Q: What does DD-r2SCANH give for CsKCuBrCl6 [P4/nmm]?
A: The theoretical band gap is 1.48 eV.

Task: estimate the HSEsol result for Li3TaSe4 [I-42m].
Answer: theoretical band gap 3.11 eV

In experiments on C6H6B2F2O4 (P-1), a = 4.984, b = 5.257, c = 7.423 Å (100 K, X-ray diffraction, on the paper's own axes).
Task: estimate the HSE06+D3 result for C6H6B2F2O4 [P-1].
Answer: lattice constant a 4.937 Å, lattice constant b 5.323 Å, lattice constant c 7.389 Å, density 1.785 g/cm³ and mean distance to the nearest neighbour 1.153 Å

Q: What does PBEsol give for Ta2Mo3 [I4/mmm]?
A: The bulk modulus is 254 GPa.

Task: estimate the HSEsol result for AuCu7 [Fm-3m].
Answer: density of states within about 0.2 eV of the Fermi level 0.232 states/eV per atom

Q: What does MACE-MPA-0 (machine-learned potential) give for Mn3Co4Al [Cmmm] (biaxial ε∥ = +0.75%, (001) plane)?
A: The energy relative to the unstrained cell is 1.114 meV/atom and the mean in-plane stress, positive in tension is 2.025 GPa.

Task: estimate the rVV10 result for C28H14Cl2N4 [P-1] (biaxial ε∥ = +2.25%, (001) plane).
Answer: lowest optical phonon at the zone centre (negative if imaginary) 48.85 cm⁻¹

Q: What does HSE06 give for a two-dimensional structure of ScSb3Se4Te2 (+3% in-plane uniaxial strain perpendicular to the shortest lattice vector) (remark: doubtful)?
A: The electron affinity is 4.68 eV.

Experimentally, unstrained ZnSe (F-43m) has a band gap of 2.6 eV (0 K).
Task: estimate the HSE06 result for ZnSe [P42/mnm] (biaxial ε∥ = +0.75%, (100) plane).
Answer: theoretical band gap 2.40 eV

Q: What does HSE06 give for Sc4AlC2Pb [P-6m2]?
A: The density of states within about 0.2 eV of the Fermi level is 0.189 states/eV per atom, the shear modulus (Hill average) is 67.13 GPa, the Young's modulus (Hill average) is 163.3 GPa, the elastic constant C11 is 198.9 GPa, the elastic constant C12 is 67.43 GPa and the elastic constant C13 is 30.04 GPa.

Task: estimate the SG4 result for rock-salt GaSb.
Answer: volume 22.8 Å³ per atom

Task: estimate the PBEsol result for Hf3Zr6Ti3Fe2Se4 [P31m] (at 1.5 GPa).
Answer: density of states within about 0.4 eV of the Fermi level 0.796 states/eV per atom

Task: estimate the v2-sregTM result for C8H6N2O2Te4 [P-1] (biaxial ε∥ = -1%, (010) plane).
Answer: density of states within about 0.4 eV of the Fermi level 0.090 states/eV per atom

Q: What does r²SCAN give for ordered Cd0.4Zn0.6Se [I-4m2]?
A: The energy of formation is -0.80 eV per atom.

Task: estimate the HSE06 result for Cu4CdAl [C2/m].
Answer: density of states within about 0.2 eV of the Fermi level 0.222 states/eV per atom

Q: What does HSE06 give for MoPt7 [P-6m2]?
A: The energy of formation is -0.10 eV per atom.

Task: estimate the TPSS result for ordered ZrSi0.5Ge0.5O4 [I-4m2].
Answer: energy of formation -2.88 eV per atom

In the lab, C2N4O4S3 (C2/c) shows b = 8.436 Å (single crystal, 293 K, single-crystal X-ray diffraction, on the paper's own axes).
Q: What does r2SCAN+D3(BJ) give for C2N4O4S3 [C2/c]?
A: The lattice constant a is 13.78 Å, the lattice constant b is 8.434 Å, the lattice constant c is 8.393 Å, the density is 2.058 g/cm³, the mean distance to the nearest neighbour is 1.378 Å and the β of the conventional cell is 127.4 °.

Task: estimate the r²SCAN result for SrPbV2O8 [P-3].
Answer: density 4.638 g/cm³, mean distance to the nearest neighbour 1.818 Å, lattice constant a 5.514 Å, lattice constant c 7.134 Å and mean distance from the Pb site to its 6 nearest neighbours 2.140 Å

Q: What does rev-vdW-DF2 give for GeO [Cmce]?
A: The theoretical band gap is 1.81 eV.

Q: What does LAK give for V4GaGeC2 [P-6m2]?
A: The density of states within about 0.2 eV of the Fermi level is 0.476 states/eV per atom.

Task: estimate the r2SCAN+rVV10 result for Hf2Ni2AlAs [I-42d] (uniaxial strain ε = +1% along [001]).
Answer: volume 16.6 Å³ per atom

As measured, TiS3 (P21/m) has an optical gap of 1.07 eV (at an unstated temperature, from the photocurrent's spectrum, on interconnected ribbons).
Q: What does HSE06+D3(BJ) give for TiS3 [Cmcm]?
A: The theoretical band gap is 1.02 eV.

Task: estimate the LDA result for Ba3SrFe2Se9 [P3m1] (under 3 GPa pressure) (remark: not the ground state).
Answer: density of states within about 0.4 eV of the Fermi level 0.757 states/eV per atom, spin polarisation near the Fermi level 0.10 % and largest spin moment on one atom 2.749 μB